half-Heusler AuMnSn: theory against experiment

### Lattice constant a
| source | value | notes |
|---|---|---|
| PBE | 6.371 Å | calculated |
| PBEsol | 6.262 Å | calculated |
| r2SCAN | 6.348 Å | calculated |
| experiment | 6.341 Å | - |
| experiment | 6.333 Å | powder X-ray diffraction |

### Net moment
| source | value | notes |
|---|---|---|
| PBEsol | 1.371 μB/atom | calculated |
| PBE | 1.36 μB/atom | calculated |
| r2SCAN | 1.403 μB/atom | calculated |
| experiment | 1.267 μB | saturation moment per atom, saturation magnetisation |